Simulation summary

compound, symmetry, case, method, remark, result, experiment
CoTi, Pm-3m, on the lattice of CoFe, DFT-PBE, -, net magnetization 0.18 μB/atom, -
AgCrSeTe, R3m, +3% biaxial strain in the (0001) plane, DFT-r2SCAN, -, net magnetization 0.75 μB/atom, -
Ti3Mo3Al2C4, P3m1, -, SevenNet-l3i5 (machine-learned potential), without LO-TO splitting, highest Γ-point phonon frequency 653 cm^-1, -
LiMgAs, P4/nmm, on the lattice of LiMgSb, DFT-PBEsol, -, bulk modulus B_0 19 GPa, -
Al4TeSe2S, -, "sheet, +3% biaxial strain in its plane", PBE+D3(BJ), doubtful, electron affinity χ 3.96 eV, -
WV3SeTe7, Pm, -, DFT-r2SCAN, -, theoretical energy gap 0.00 eV, -
Sn2SeTe, Cm, +1.5% uniaxial strain along [001], DFT-PBEsol, -, lattice parameter along the a axis 13.57 Å; unit-cell edge length b 6.129 Å; length of lattice vector c 8.774 Å; ρ_calc 6.406 g cm⁻³; mean NN distance 2.994 Å; shortest Te–neighbor distance in the first coordination shell 3.066 Å, -
Hf2S2TeSe, P3m1, -1.2% biaxial strain in the (0001) plane, PBE+D3(BJ), -, atomic volume 23.5 Å³/atom, -
LaCoSb3, C2/m, -, MACE-MPA-0 (machine-learned potential), -, formation energy -0.40 eV atom⁻¹, -
AgGaSSe, Pc, P1 order with 50% unlike pairs, DFT-PBE, -, conduction-band effective mass 0.08 m0, -
KMgP, P4/nmm, -, DFT-r2SCAN, -, atomic volume 24.9 Å³/atom, -
AlAs, -, -3% biaxial strain in the (001) plane, PET-OMat-S (machine-learned potential), -, atomic volume 22.8 Å³/atom, unstrained AlAs (F-43m): volume = 22.67 Å³/atom (diffraction)
GeTiO3, Amm2, -, DFT-PBEsol, -, minimum optical phonon frequency ω_min at the Γ point (imaginary modes negative) -175.3 cm^-1; direction-averaged optical dielectric constant 6.840; orientationally averaged refractive index in the long-wavelength limit 2.615, -
La3Si2N3O4, Immm, -, PBE0, -, theoretical energy gap 2.87 eV, -
Zr2C, R-3m, -, DFT-PBEsol, -, atomic volume 16.8 Å³/atom, -
TiMoS4, P-6m2, -4.5% biaxial strain in the (0001) plane, PBE+D3(BJ), -, lattice parameter along the a axis 3.074 Å; length of lattice vector c 12.04 Å; ρ_calc 4.584 g cm⁻³; mean NN distance 2.376 Å; shortest Mo–neighbor distance in the first coordination shell 2.383 Å; longest Mo bond length in the first coordination shell 2.383 Å, -
HfMoSi4, Cmme, -, DFT-PBEsol, -, formation energy -0.49 eV atom⁻¹, -
Cs2LiCoF6, P-3m1, -, DFT-r2SCAN, -, net magnetization 0.40 μB/atom, -
Mg4HgTe5, Imm2, -, DFT-PBE, -, theoretical energy gap 1.33 eV, -
Y2FeAlO6, P4/mmm, -, DFT-PBE, doubtful, net magnetization 0.22 μB/atom, -
Ge2PtS3Se3, -, "ultrathin sheet, +0.5% biaxial strain in its plane", DFT-PBE, doubtful, electron affinity χ 4.97 eV, -
KAgF3, I4/mcm, -, DFT-PBE, -, ρ_calc 4.013 g cm⁻³; mean NN distance 2.357 Å; lattice parameter along the a axis 6.207 Å; length of lattice vector c 8.763 Å; avg. NN distance at the K site (12 neighbors) 3.102 Å, -
ordered NbS1.5Se0.5, P3m1, -, MS2, -, density of states within about 0.2 eV of the Fermi energy 0.860 states/eV per atom, -
ScCl3, -, "ultrathin sheet, on the lattice of FeCl3", DFT-r2SCAN, -, electron affinity χ 4.25 eV, -
ordered Cd0.75Zn0.25S, Cm, -1.2% uniaxial strain along [100], SCAN, -, theoretical smallest valence-to-conduction band gap at the same k-point 1.667 eV, -
Ta5NbV2C8, P2/m, -, PET-MAD-S 1.6 (machine-learned potential), -, formation energy -0.68 eV atom⁻¹, -
In2AlBi3, P3m1, -, DFT-PBEsol, -, density of states within about 0.2 eV of the Fermi energy 0.069 states/eV per atom; modulus of rigidity (Hill average) 15.97 GPa; modulus of elasticity (Hill average) 42.00 GPa; second-order elastic constant C11 61.76 GPa; second-order elastic constant C12 28.08 GPa; second-order elastic constant C13 23.60 GPa, -
ordered Hf0.5Zr0.5S2, P-3m1, -1.5% uniaxial strain along [1-100], PBE+D3(BJ), -, avg. transverse strain ε_T 0.273 %, -
AgBiO2, Pmc21, +1% biaxial strain in the (001) plane, DFT-PBE, -, theoretical smallest valence-to-conduction band gap at the same k-point 0.944 eV, -
Ti2Ru2CN, I-4m2, -, DFT (LDA), -, theoretical energy gap 0.00 eV, -
ordered Mg0.5Zn0.5O, R-3m, -1.2% uniaxial strain along [0001], DFT-PBE, -, avg. transverse strain ε_T 0.274 %, -
NaPbI3, Pm-3m, -, PET-OMat-S (machine-learned potential), -, atomic volume 50.9 Å³/atom, -